First-principles data

Task: estimate the DFT (PBE) result for the (100) surface plane of InGa2PAs2 (Imm2) (4.0 Å film) (remark: doubtful: it includes the strain energy of another functional's geometry).
Answer: surface energy 0.4 J/m2

Measurements on FeB (Pnma) find an ordered moment of 1.1 μB (for Fe, 4 K, magnetisation).
Task: estimate the DFT (PBEsol) result for iron monoboride (Pnma).
Answer: density of states within about 0.4 eV of the Fermi level 0.791 states/eV per atom, spin polarisation near the Fermi level -65.72 % and largest spin moment on one atom 1.164 μB

Q: What does DFT (PBEsol) give for the (010) surface of Pt3NiSi4 (P21/m) (7.1 Å film)?
A: The surface energy is 1.8 J/m2.

Q: What does DFT (LDA) give for the (0001) surface plane of Cu3Sn (P6_3/mmc) (4.2 Å film) (remark: doubtful: the k-mesh, or the interpolation on it, may be too coarse)?
A: The work function is 4.7 eV.

Q: What does hybrid DFT (HSE06) give for N substituting for O (site 1 of 6) in LaGd3O6 (Pm) (1 in 18)?
A: The computed gap between filled and empty levels is 2.341 eV, the net spin moment of the cell is 64 μB and the largest spin moment on one atom is 6.869 μB.

Q: What does rSCAN give for the point defect V_Ru[0] in SRO (Cmcm) (30-atom cell, from the pure elements) (remark: doubtful: it includes the strain energy of another functional's geometry)?
A: The formation energy is 3.3 eV.

Task: estimate the rSCAN result for the point defect I_S (site 3 of 3) in ordered PdSe0.75S1.25 (R3) (20% I).
Answer: density of states within about 0.4 eV of the Fermi level 0.588 states/eV per atom

Q: What does MACE-MPA-0+D3(BJ) (machine-learned potential) give for the point defect S_Ag[0] in Na3AgS2 (Ibam) (24-atom cell, from the pure elements)?
A: The formation energy is 0.5 eV.